At the DFT-PBEsol level, Y2C electride (R-3m, no. 166) (remark: without LO-TO splitting) shows a top zone-centre optical mode of 396 1/cm.

According to hybrid DFT (HSE06), PtPd2Cd (P4/mmm) has an electronic density of states near the Fermi level (within about 0.2 eV) of 0.510 states/eV per atom.

According to hybrid DFT (HSE06), GaAl3P3Sb (Cm) (at 1 GPa) has a lowest ω_opt(Γ) (< 0 if imaginary) of 64.67 1/cm.

At the SevenNet-l3i5 (machine-learned potential) level, Sr4PBiO (I4mm, no. 107) shows an average volume per atom of 29.8 Å^3/atom.

At the DFT (r2SCAN) level, AlBNP (Pmc21) shows a largest P–ligand distance in the first coordination shell of 2.021 Å.

According to DFT-PBEsol, CsYIn2Br6 (R3, no. 146) has a hole effective mass (harmonic mean over directions) of 0.845 m_e, a Hill shear modulus of 1.95 GPa, a Hill-averaged Young's modulus of 5.58 GPa, a c11 of 17.64 GPa, a c12 of 15.93 GPa and a c13 of 10.39 GPa.

At the r2SCAN+D3(BJ)-ATM level, YScGa2N4 (C2/m, no. 12) shows a ΔE_f of -1.10 eV per atom.

At the PET-OMat-S (machine-learned potential) level, Mo2CuAl (P4/mmm, no. 123) (remark: doubtful: the cell is unstable against strain in DFT) shows a c11 of 209.0 GPa, a c12 of 241.2 GPa, a c13 of 114.1 GPa, a c33 of 271.6 GPa and a c44 of 92.28 GPa.

At the MACE-MPA-0 (machine-learned potential) level, Ba2GdSbO6 double perovskite (remark: without LO-TO splitting) shows a top zone-centre optical mode of 713 1/cm.

According to DFT-PBEsol, Sn2GeSi (Fmm2, no. 42) has an electronic density of states near the Fermi level (within about 0.2 eV) of 0.119 states/eV per atom, a Hill shear modulus of 22.49 GPa, a Hill-averaged Young's modulus of 58.74 GPa, a VRH Poisson's ratio of 0.306, a calculated Vickers hardness (empirical relation) of 3.396 GPa and a v_L (polycrystal) of 4.093 km s⁻¹.

At the DFT (r2SCAN) level, Ti4Ni4In2BiSb (I-4) (-0.5% biaxial strain in the (001) plane) shows an average volume per atom of 17.3 Å^3/atom.

At the DFT (r2SCAN) level, SnSi3O8 (Pmmm) (on the lattice of GeSi3O8) shows a calculated VBM–CBM gap of 5.21 eV.

According to vdW-DF-C09, RbCl2F (P4/mmm, no. 123) (uniaxially strained by -0.5% along [100]) has an energy relative to the unstrained structure of 0.044 meV atom⁻¹ and a uniaxial stress (+ tensile, − compressive) of -0.113 GPa.

At the PBEsol+D3(BJ) level, InGaPSb (Pmm2, no. 25) (uniaxially strained by +1.5% along [100]) (remark: doubtful: the gap is so narrow that the bands may be crossed or inverted) shows a calculated min. direct gap of 0.034 eV.

According to r2SCAN+rVV10, Ca2LaTaO6 (R-3) has a ΔE_f of -3.40 eV per atom.

According to r2SCAN+rVV10, La2YNi2 (Cmmm, no. 65) has an electronic density of states near the Fermi level (within about 0.2 eV) of 0.733 states/eV per atom.

At the r2SCAN+D3(BJ) level, 2H-WS2 (uniaxially strained by +1.5% along [11-20]) shows a lowest ω_opt(Γ) (< 0 if imaginary) of 25.46 1/cm, a mean κ_lat (T = 300 K) of 129.2 W/m-K, an in-plane (⊥ c) lattice thermal conductivity at 300 K of 192.1 W/m-K, a lattice thermal conductivity κ_L along c at 300 K of 3.426 W/m-K and an average κ_L at 300 K (isotopically pure) of 177.8 W/m-K. Experiment gives unstrained WS2 (P63/mmc) a thermal conductivity of 53 W/(m K) (bilayer), a thermal conductivity of 124 W/(m K) (in the basal plane, 295 K) and a thermal conductivity of 2.9 W/(m K) (along c, 295 K, frequency-domain thermoreflectance).

According to PET-OMat-S+D3(BJ) (machine-learned potential), BaGaAlTe4 (P4/nbm) has a lowest ω_opt(Γ) (< 0 if imaginary) of 22.01 1/cm.

According to hybrid DFT (HSE06), Sr2HgO3 (I4/mmm) has an average volume per atom of 16.3 Å^3/atom.

According to rev-vdW-DF2, P2Te (P2_1/m, no. 11) has an electronic density of states near the Fermi level (within about 0.2 eV) of 0.080 states/eV per atom.

According to hybrid DFT (HSE06), Pt3Au2 (P-3m1, no. 164) (+1% biaxial strain parallel to (11-20)) has an electronic density of states near the Fermi level (within about 0.2 eV) of 0.644 states/eV per atom, an energy relative to the unstrained structure of 2.743 meV atom⁻¹ and a ⟨σ_∥⟩ (tension positive) of 2.919 GPa.

At the AM05+SOC level, hexagonal FeGe (P6/mmm) shows an electronic density of states near the Fermi level (within about 0.2 eV) of 0.865 states/eV per atom, a largest single-site spin moment (m_max) of 1.446 μ_B and a largest single-atom μ_orb (magnitude) of 0.047 μ_B. Experimentally, FeGe (P6/mmm) has an ordered moment of 1.6 μB (single crystal, for Fe, 4.2 K, single-crystal neutron diffraction).

At the PBEsol+DMFT level, TiPtCuIn (F-43m, no. 216) (same cell size and shape as TiNiCuIn) shows a largest persistent d-electron local moment in the paramagnet of 0.118 μ_B, a largest instantaneous d-shell moment m_inst of 1.616 μ_B and a m*/m_band of 1.120.

According to PET-MAD-S 1.6 (machine-learned potential), Mg3Pb4S7 (R-3m, no. 166) (uniaxially strained by +2.25% along [0001]) (remark: without LO-TO splitting) has a top zone-centre optical mode of 331 1/cm.

At the r2SCAN+rVV10 level, BaBi2S4 (R-3m, no. 166) shows a conduction-band effective mass of 0.33 m_e.

At the DFT (r2SCAN) level, NaLuSb2O6 (R3, no. 146) (remark: doubtful: two programs disagree under PBEsol) shows a birefringence Δn (n_e − n_o) of -0.020.

According to DFT-PBEsol, ZnAlBO4 (I-4) (+1.6% biaxial strain in the (001) plane, other dimensions held) (remark: without LO-TO splitting) has a top zone-centre optical mode of 911 1/cm.

According to DFT-PBEsol, rhombohedral Al4C3 (R-3m, no. 166) (-1% biaxial strain parallel to (10-10)) has a lowest ω_opt(Γ) (< 0 if imaginary) of 166.6 1/cm, a mean κ_lat (T = 300 K) of 27.54 W/m-K, an in-plane (⊥ c) lattice thermal conductivity at 300 K of 28.47 W/m-K, a lattice thermal conductivity κ_L along c at 300 K of 25.68 W/m-K and an average κ_L at 300 K (isotopically pure) of 27.59 W/m-K.

According to DFT (r2SCAN), CuScSn (P63mc) has a mass density of 6.593 g/cm³, an average nearest-neighbor distance ⟨d_NN⟩ of 2.675 Å, an a-axis lattice constant of 4.379 Å, a lattice parameter c of 6.893 Å and an average Sc-site bond length (14 nearest neighbors) of 3.132 Å. Measurements on CuScSn (P63mc) find a = 4.388, c = 6.83 Å (powder and single-crystal XRD).

At the hybrid DFT (HSE06) level, LiZrRhSn (F-43m, no. 216) (-2.25% biaxial strain parallel to (001)) shows a calculated VBM–CBM gap of 1.79 eV.

At the optPBE-vdW level, BaYCuS3 (Cmcm, no. 63) (strained +3.38% in shear between [001] and [010]) shows an energy relative to the unstrained structure of 1.224 meV atom⁻¹ and a shearing stress (τ) of 0.496 GPa.

According to DFT-PBEsol, MgBi2O6 (P-31m, no. 162) has a calculated VBM–CBM gap of 0.26 eV. In experiments on MgBi2O6 (trirutile, P42/mnm), the band gap is 1.66 eV (powder, UV-Vis diffuse reflectance).